Simulation summary

compound	symmetry	case	measured	functional	remark	result
HgMg$_{7}$Te$_{8}$	Pm, monoclinic	-	-	SevenNet-0 (machine-learned potential)	-	atomic volume 34.8 A^3/atom
AlGaP$_{2}$	P$\bar{4}$m2, tetragonal	+1.5% uniaxial strain along [001]	-	DFT-PBEsol	-	atomic volume 20.4 A^3/atom
Hf2ZrTiO8	P-42m	-	-	CHGNet 0.3.0 (machine-learned potential)	-	atomic volume 11.0 A^3/atom
titanyl bromide (TiOBr$_{2}$)	P4/mmm, tetragonal	-	TiOBr2 (phase not stated): density 3.42 g/cm³ (293 K)	DFT (LDA)	-	ρ 3.994 g cm⁻³; mean nearest-neighbor separation 2.174 Å; lattice parameter a 5.051 Å; c lattice constant 3.644 Å; avg. NN distance at the Br site (2 neighbors) 2.526 Å
Cd$_{2}$CoGa$_{3}$Ho	P$\bar{4}$m2, tetragonal	-1.5% biaxial strain in the (001) plane	-	DFT-PBE	-	lattice strain Δd/d$_{0}$ of the (001) planes 1.579 %
L12 FeNi$_{3}$	Pm$\bar{3}$m, cubic	-	saturation moment per atom 1.2 μB (Cu3Au type, ordered, approximate)	DFT (LDA)	-	net magnetic moment μ 1.19 μB per atom
AgNaO$_{2}$Zn	I4mm, tetragonal	at 7.5 GPa	-	RPBE	-	atomic volume 14.1 A^3/atom
CHfN$_{2}$Ti$_{2}$	Immm, orthorhombic	-0.8% biaxial strain in the (100) plane	-	DFT-PBEsol	-	atomic volume 10.2 A^3/atom
CuEuO$_{4}$Sr	I4mm, tetragonal	-	-	MACE-MPA-0 (machine-learned potential)	-	atomic volume 13.1 A^3/atom
NdFeO3	Pm-3m	at 20 GPa	NdFeO3 (Pnma) at ambient pressure: volume 11.82 Å³/atom (293 K, diffraction)	PET-OMat-S (machine-learned potential)	not the ground state	atomic volume 10.4 A^3/atom
La$_{4}$S$_{3}$Te$_{3}$	R3m, rhombohedral	-	-	r2SCAN+rVV10	-	atomic volume 33.7 A^3/atom
CdIn$_{4}$O$_{8}$Zn	F$\bar{4}$3m, cubic	at 20 GPa	-	DFT (LDA)	-	calculated E$_{g}$^dir 1.452 eV